Simulation summary

| compound | symmetry | theory | result | expt. |
|---|---|---|---|---|
| CoCrFe2O6 | R3, rhombohedral | HSE06 | computed min. direct gap 2.77 eV; ρ 5.54 g/cm3 | - |
| BaCoO6Te | C2/c, monoclinic | r²SCAN+U | computed min. direct gap 1.96 eV | - |
| NaSbSe2 | Fdd2, orthorhombic | HSE06 | computed min. direct gap 1.50 eV | NaSbSe2 (Fm-3m): band gap = 1.3 eV (298 K, approximate) |
| As2BaMgS5 | C2, monoclinic | HSE06 | computed min. direct gap 3.36 eV | - |
| Bi2CaTe4 | R-3m, rhombohedral | HSE06 | computed min. direct gap 1.41 eV | - |
| Cs2Se3Si | C2/m, monoclinic | HSEsol | computed min. direct gap 3.22 eV; ρ 4.04 g/cm3; formation energy with respect to competing phases -31 meV atom⁻¹ | - |
| AcBr4Cs | P4/nbm, tetragonal | PBE | computed min. direct gap 3.36 eV | - |
| HgCdO2 | C2/m | HSE06 | computed min. direct gap 1.96 eV | - |
| O3Tl2 | Pnma, orthorhombic | HSE06 | computed min. direct gap 0.75 eV | O3Tl2 (Ia-3): band gap = 1.4 eV |
| Li2S4SiSr | I-42m, tetragonal | r²SCANh | computed min. direct gap 3.81 eV; ρ 2.62 g/cm3; formation energy with respect to competing phases -26 meV atom⁻¹ | band gap = 3.94 eV (powder, 295 K, diffuse reflectance), density = 2.661 g/cm³ (tetragonal, X-ray density) |
| AgCuF3 | Pnma, orthorhombic | r²SCAN | computed min. direct gap 1.43 eV | - |
| Ca2CdCl6 | C2/c, monoclinic | HSE06 | computed min. direct gap 5.39 eV | - |
| FeLiS2 | Cm, monoclinic | HSE06 | computed min. direct gap 2.09 eV | - |
| F5Lu3SSe | R3m, rhombohedral | HSE06 | computed min. direct gap 3.33 eV | - |
| Ag2BaTe2 | Pnma, orthorhombic | HSE06 | computed min. direct gap 1.46 eV | - |
| Br6InNa2Sc | P-3, trigonal | HSE06 | computed min. direct gap 3.55 eV | - |